{"formula": "K2RuONBr5", "sg": "Pnma", "xc": "r²SCAN+rVV10", "shortest O–N distance [angstrom]": 1.14, "shortest Ru–N distance [angstrom]": 1.72, "shortest Ru–Br distance [angstrom]": 2.53, "shortest K–Br distance [angstrom]": 3.37}
{"formula": "PmCs₅O₄", "sg": "Pmmn", "xc": "r²SCAN+rVV10 shifted to the HSE06 gap", "remark": "4f levels left out", "threshold energy for direct absorption of 1 per micrometer [eV]": 3.87, "theoretical energy difference ΔE (absorption onset minus band gap) [eV]": 0.98, "threshold energy for direct absorption of 10 per micrometer [eV]": 4.54, "α_direct at λ = 589 nm [per μm]": 0.00, "limiting efficiency of a 0.5-micrometre-thick solar cell based on the direct absorption spectrum [%]": 0.6}
{"formula": "CaNiTiP₃O₁₂", "sg": "R3c", "xc": "r²SCAN+U", "V_zz at the P nucleus [×10²¹ V/m²]": 1.51, "η_Q(P)": 0.67}
{"formula": "C₆H₁₄N₂", "sg": "P2₁/c", "xc": "r²SCAN+rVV10", "mean atomic volume [Å³ per atom]": 7.5, "measured": "volume = 8.18 Å³/atom (220 K, diffraction)"}
{"formula": "Sn₂Zn₂Sr", "sg": "P4/nmm", "xc": "DFT (r2SCAN)", "D_calc [g/cm3]": 6.22}
{"formula": "CoSc₃Ge₃", "sg": "C2/m", "xc": "DFT (r2SCAN)", "average Bader volume of Sc [Å^3]": 11.8, "average Bader volume of Co [Å^3]": 15.4, "average Bader volume of Ge [Å^3]": 24.1}
{"formula": "PaAuMnO₆", "sg": "P4₂nm", "xc": "r²SCAN+U", "absolute local spin moment on Mn including SOC [μ_B]": 2.74}
{"formula": "InEuGe₂O₇", "sg": "C2", "xc": "DFT (r2SCAN)", "heat of formation [eV/atom]": -2.16}